{"compound": "TaW2Mo", "space_group": "P2/m", "system": "+1% uniaxial strain along [010]", "method": "SevenNet-0 (machine-learned potential)", "volume per atom [Å³ per atom]": 16.6}
{"compound": "Sr2ZrRuO6", "space_group": "P4/mmm, #123", "method": "MACE-MPA-0 (machine-learned potential)", "remark": "not the ground state", "volume per atom [Å³ per atom]": 13.8}
{"compound": "ordered Hg0.5Zn0.5S", "space_group": "P6_3mc, #186", "system": "+1.6% strain applied along the [11-20] axis", "method": "MACE-MPA-0+D3(BJ) (machine-learned potential)", "volume per atom [Å³ per atom]": 22.7}
{"compound": "NbWMo2S8", "space_group": "Imm2, #44", "system": "biaxially strained by +1.5% in the (010) plane", "method": "PBE+D3(BJ)", "volume per atom [Å³ per atom]": 18.0}
{"compound": "ordered Cd0.8Hg0.2Se", "space_group": "Imm2, #44", "method": "DFT-PBEsol", "volume per atom [Å³ per atom]": 28.3}
{"compound": "Cs2AgGaCl6", "space_group": "P-3m1, #164", "method": "DFT-PBE", "volume per atom [Å³ per atom]": 32.0}
{"compound": "Hf3TiN4", "space_group": "R-3m", "method": "optB88-vdW", "volume per atom [Å³ per atom]": 11.3}
{"compound": "HfZrO4", "space_group": "P-4m2", "system": "-0.8% biaxial strain in the (001) plane", "method": "DFT-PBE", "volume per atom [Å³ per atom]": 11.2}
{"compound": "AgRu", "space_group": "P-6m2, #187", "method": "PET-OMat-S (machine-learned potential)", "volume per atom [Å³ per atom]": 15.6}
{"compound": "Gd2Au2GaP", "space_group": "P-6m2", "method": "SevenNet-0 (machine-learned potential)", "volume per atom [Å³ per atom]": 21.5}
{"compound": "BeAl", "space_group": "P-6m2, #187", "system": "P = 4 GPa", "method": "LAK", "volume per atom [Å³ per atom]": 12.2}
{"compound": "ordered Cd0.5Zn0.5S0.5Se0.5", "space_group": "P3m1, #156", "system": "P = 4 GPa", "method": "DFT (LDA)", "volume per atom [Å³ per atom]": 21.7}
{"compound": "ordered Ta0.5Nb0.5SbO5", "space_group": "Pm, #6", "system": "biaxially strained by -2.4% in the (001) plane", "method": "PET-MAD-S 1.6 (machine-learned potential)", "volume per atom [Å³ per atom]": 13.3}
{"compound": "ordered Ta0.5Nb0.5N", "space_group": "C2/m, #12", "system": "biaxially strained by -1.5% in the (001) plane", "method": "DFT-PBE", "volume per atom [Å³ per atom]": 10.5}
{"compound": "zinc-blende GaP", "space_group": "F-43m", "experimental value": "volume 20.24 Å³/atom (diffraction)", "method": "DFT-PBE", "volume per atom [Å³ per atom]": 20.9}
{"compound": "η-AuSn4", "space_group": "Ccce, #68", "experimental value": "AuSn4 (Aea2): volume 24.84 Å³/atom (diffraction)", "method": "DFT (r2SCAN)", "volume per atom [Å³ per atom]": 25.4}